Calculated properties

GGA-PBEsol run on trigonal LiNaTe₂Zn [P3m1] (remark: without LO-TO splitting) finished: highest zone-center phonon = 345 cm⁻¹
DFT-LDA run on GaSbSSe2 [P3m1] (remark: without LO-TO splitting) finished: highest zone-center phonon = 239 cm⁻¹
r²SCAN run on zinc-blende InSb [F-43m], +1% uniaxial strain along [110] (remark: without LO-TO splitting) finished: highest zone-center phonon = 174 cm⁻¹; vs experiment: unstrained InSb (zincblende, F-43m): highest zone-centre phonon 179.6 cm⁻¹ (300 K, polarized micro-Raman)
GGA-PBEsol run on tetragonal ordered Si₀.₅Ge₀.₅ [P-4m2] (remark: without LO-TO splitting) finished: highest zone-center phonon = 472 cm⁻¹; vs experiment: Si0.5Ge0.5 (diamond-type random alloy, Fd-3m): highest zone-centre phonon 490 cm⁻¹ (film, 300 K, Raman scattering)
r²SCAN run on In5AlP3As3 [P3m1] (remark: without LO-TO splitting) finished: highest zone-center phonon = 367 cm⁻¹
GGA-PBEsol run on hexagonal ScTe [P6₃/mmc], ε_biax = +1.6% in the (0001) plane (remark: without LO-TO splitting) finished: highest zone-center phonon = 227 cm⁻¹
GGA-PBEsol run on rhombohedral In₅N₄P [R3m], -2.25% strain applied along the [0001] axis (remark: without LO-TO splitting) finished: highest zone-center phonon = 565 cm⁻¹
CHGNet 0.3.0 (machine-learned potential) run on hexagonal LiPSr [P-6m2], ε_biax = +1.2% in the (11-20) plane (remark: without LO-TO splitting) finished: highest zone-center phonon = 364 cm⁻¹